Computed values

Crystal  Symmetry  System  experimental value  Method  Remark  Computed smallest direct gap [eV]
YSc2N3  P-3m1  +2% uniaxial strain along [0001]  -  PBEsol0  doubtful: the step to a band edge, which was taken from another method's bands, may not hold here  2.418
Bi4PO4I  C2/m  +1.5% biaxial strain in the (001) plane, other dimensions held  -  GGA-PBEsol  -  0.292
orthorhombic ordered Mg0.5Zn0.25Hg0.25S0.25Te0.75  Pmm2  biaxially strained by +0.5% in the (001) plane  -  HSE06@PBE  -  1.417
trigonal HfO2 (hafnium dioxide)  P-3m1  shear strain of +5.4% between the [11-20] and [0001] directions  unstrained HfO2 (phase not stated): smallest direct gap = 5.9 eV  HSE06@PBE  -  6.696
hexagonal ordered Ge0.5Si0.5O2  P6_3  -  -  HSE06@PBE  -  6.384
8H-silicon carbide  -  (0001)-plane biaxial strain: +2%, cell clamped out of plane  unstrained SiC (cubic, F-43m): smallest direct gap = 6.0 eV (300 K)  HSE06@PBE  -  3.872
rhombohedral ordered Mg0.5Zn0.5O  R-3m  uniaxial strain ε = +4.5% along [0001]  Mg0.5Zn0.5O (alloy, P63mc): band gap = 4.5 eV (film)  optB88-vdW  -  2.550
monoclinic ordered Sc0.25In0.5Ga0.25N  Cm  (001)-plane biaxial strain: -1.5%, cell clamped out of plane  -  GGA-PBE  -  1.167
orthorhombic ordered GeS0.5Se0.5  Pmn2_1  -  GeS0.5Se0.5 (alloy, Pnma): smallest direct gap = 1.38 eV (polarised absorption and photoreflectance)  HSE06@PBE  -  1.633
cubic Ba2SnTiO6 (barium tin titanium oxide)  Fm-3m  -  -  LDA (VWN)  -  2.924
InAl3O6  Cm  -0.5% biaxial strain in the (001) plane  -  HSE06@PBE  -  5.068
K2PtC2  P-3m1  -  -  HSE06@PBE  -  1.696
orthorhombic ordered Ge0.25Si0.75  Pmn2_1  -  -  GGA-PBEsol  -  0.345
orthorhombic AlBP2  Amm2  -  -  r²SCAN+rVV10  doubtful: it relaxed to a cell whose proportions differ from the given one's by over 8%  1.419
Cd3HgTe4  P-43m  -  Cd0.75Hg0.25Te (alloy, F-43m): optical gap = 1.15 eV (film, electrodeposited as x = 0.72, annealed at 300 C with Hg loss, optical absorption)  DFT-LDA  -  0.294
trigonal YScGaN3 (yttrium scandium gallium nitride)  P3m1  -  -  DFT-LDA  -  1.642